DFT results

Compound & Symmetry & Case & Theory & Remark & Result & measured \\
\hline
orthorhombic ZnSiN$_{2}$ & Pna2$_{1}$, no. 33 & -0.75% uniaxial strain along [100] & HSE06@PBE & - & theoretical electronic band gap 4.98 eV & - \\
cubic Co & Fm$\bar{3}$m, no. 225 & - & DFT-LDA & - & electronic DOS in a window of about ±0.2 eV centered on the Fermi energy 1.099 states/eV per atom; average electron speed at the Fermi level 3.921 10⁵ m/s; electron spin polarization in an energy window around E$_{F}$ -73.48 %; highest spin moment of any atom 1.631 Bohr magnetons & Co (cubic close-packed (fcc), nanocrystalline, Fm-3m): ordered moment = 1.8 μB (film, 21.6 nm, for Co, 300 K, SQUID magnetometry) \\
Al2GaInO6 & R3 & - & DFT (PBE) & - & hole conductivity effective mass (directional harmonic mean) 1.892 m_e; G$_{H}$ 92.02 GPa; E$_{VRH}$ 237.9 GPa; elastic modulus C$_{11}$ 357.7 GPa; elastic modulus C$_{12}$ 147.6 GPa & - \\
orthorhombic Li-Sc-Zr compound LiScZr$_{2}$ & Pmm2, no. 25 & at 6 GPa & DFT (PBEsol) & - & unit-cell parameter a 3.049 Å; length of lattice vector b 5.189 Å; unit-cell edge length c 4.945 Å; D$_{calc}$ 4.973 g/cm3; average nearest-neighbor distance 2.879 Å; avg. NN distance at the Sc site (12 neighbors) 3.041 Å & - \\
trigonal In$_{3}$AlP$_{3}$As & P3m1, no. 156 & on the lattice of Ga3AlP3As & HSE06 hybrid DFT & - & theoretical electronic band gap 1.33 eV & - \\
ScCuZr2O6 & I-42m & - & DFT (PBEsol) & - & D$_{calc}$ 5.244 g/cm3; average nearest-neighbor distance 2.138 Å; unit-cell parameter a 5.449 Å; unit-cell edge length c 8.255 Å; avg. NN distance at the Cu site (20 neighbors) 3.079 Å & - \\
rhombohedral Al$_{4}$C$_{3}$ & - & +2% uniaxial strain along [0001], other dimensions held & DFT (PBE) & - & E(ε) − E(0) 4.837 meV per atom; uniaxial stress σ (positive in tension) 6.634 GPa & - \\
hexagonal Cu$_{2}$SeTe & P$\bar{6}$m2, no. 187 & +1.6% uniaxial strain along [0001], other dimensions held & PET-OMAD-S (machine-learned potential) & without LO-TO splitting & ω$_{max}$(Γ) 174 cm-1 & - \\
hexagonal calcium cadmium antimonide CaCdSb & P$\bar{6}$2m, no. 189 & - & PBE+D3(BJ) & - & E$_{form}$ -0.56 eV per atom & - \\
B3 AlAs & - & -1.2% uniaxial strain along [001] & SCAN & - & electron effective mass 0.32 m_e & unstrained AlAs (F-43m): electron mass = 0.35 m_e (density-of-states, approximate) \\
trigonal hafnium titanium selenide HfTi$_{4}$Se$_{10}$ & P$\bar{3}$m1, no. 164 & -3.6% biaxial strain in the (0001) plane & PBE+D3(BJ) & - & unit-cell parameter a 3.407 Å; unit-cell edge length c 29.98 Å; D$_{calc}$ 6.391 g/cm3; average nearest-neighbor distance 2.545 Å; shortest Se–X distance (X in the first shell) 2.527 Å; d$_{max}$ from Se to its first coordination shell 2.617 Å & - \\
orthorhombic Hg$_{2}$NiOF$_{4}$ & Cmc2$_{1}$, no. 36 & - & r2SCAN meta-GGA & - & highest spin moment of any atom 1.740 Bohr magnetons & - \\
CdZnSSe & P3m1 & -0.75% biaxial strain in the (0001) plane & TASK & - & theoretical electronic band gap 2.25 eV & Cd0.5Zn0.5S0.5Se0.5 (wurtzite, P63mc): band gap = 2.43 eV (film, 300 K, optical transmission) \\
tetragonal yttrium scandium indium nitride Y$_{2}$Sc$_{2}$InN$_{5}$ & I4mm, no. 107 & -2% biaxial strain in the (001) plane & DFT (PBEsol) & - & ε$_{zz}$ (z normal to the (001) plane) 2.092 % & - \\
orthorhombic ruthenium arsenide RuAs & Pnma, no. 62 & - & AM05 & - & electronic DOS in a window of about ±0.2 eV centered on the Fermi energy 0.729 states/eV per atom & - \\
CrMoN2 & P3m1 & - & r2SCAN meta-GGA & - & electronic DOS in a window of about ±0.2 eV centered on the Fermi energy 0.502 states/eV per atom & - \\